First-principles data

Q: What does PET-OMat-S (machine-learned potential) give for tetragonal Mn<sub>6</sub>GaGe in P4/mmm?
A: The formation energy is -0.1 eV/atom.

Task: estimate the HSE06+D4 result for monoclinic In<sub>2</sub>GaN<sub>3</sub> in Cm (+2.4% uniaxial strain along [001]).
Answer: calculated minimum vertical band gap 0.961 eV

Task: estimate the r²SCAN+D3(BJ) result for monoclinic ordered Ge<sub>0.5</sub>Si<sub>0.5</sub>O<sub>2</sub> in C2 (at 6 GPa) (remark: doubtful).
Answer: directionally averaged hole effective mass (harmonic mean) 3.284 m_0

Task: estimate the PBE result for B20 NiSi in P2<sub>1</sub>3.
Answer: cell volume per atom 12 Å³/atom
When NiSi (Pnma) is measured, the volume is 12.09 Å³/atom (diffraction).

Task: estimate the PBEsol result for CoCu5 in P-3m1.
Answer: cell volume per atom 11 Å³/atom

Q: What does TASK give for CdHgSTe in P3m1 (-1% biaxial strain in the (0001) plane) (remark: doubtful: the gap is so narrow that the bands may be crossed or inverted)?
A: The calculated minimum vertical band gap is 0.075 eV.

Q: What does LDA give for galena (PbS) in Fm-3m (+2.25% biaxial strain in the (001) plane)?
A: The calculated minimum vertical band gap is 0.207 eV.
When unstrained PbS (rocksalt, Fm-3m) is measured, the smallest direct gap is 0.41 eV (300 K).

Q: What does SevenNet-0 (machine-learned potential) give for Tl6Sb5Bi in P-4m2 (-3% uniaxial strain along [100])?
A: The cell volume per atom is 39 Å³/atom.

Task: estimate the PBEsol result for rhombohedral AlPN<sub>2</sub> in R3m (on the lattice of AlBN2).
Answer: ⟨d<sub>NN</sub>⟩ 1.711 angstrom and mean distance between the P site and its first-shell neighbors 1.665 angstrom

Q: What does PBEsol give for monoclinic SiAl<sub>5</sub> in C2/m (remark: doubtful)?
A: The density of states N(E) averaged over approximately E<sub>F</sub> ± 0.2 eV is 0.380 states/eV per atom.

Q: What does PBEsol give for tetragonal YScInN<sub>3</sub> in I4mm (+2% biaxial strain in the (100) plane) (remark: without LO-TO splitting)?
A: The maximum zone-center phonon frequency (no LO-TO splitting) is 554 cm⁻¹.

Task: estimate the PBE result for blue gold (AuIn<sub>2</sub>).
Answer: cell volume per atom 25 Å³/atom
Experimentally, it has a volume of 22.91 Å³/atom (diffraction).

Task: estimate the LDA result for monoclinic SnCdO<sub>2</sub> in Cm.
Answer: cell volume per atom 15 Å³/atom

Q: What does EAM (force field) give for TiFePt3Ni3 in P-4m2?
A: The cell volume per atom is 13 Å³/atom.

Q: What does LDA give for monoclinic MgVAsO<sub>6</sub> in Cm (at 1.5 GPa)?
A: The calculated energy band gap is 2.2 eV.

Q: What does PET-OMat-S (machine-learned potential) give for trigonal HgCd<sub>3</sub>S<sub>2</sub>Te<sub>2</sub> in P3m1?
A: The formation energy is -0.4 eV/atom.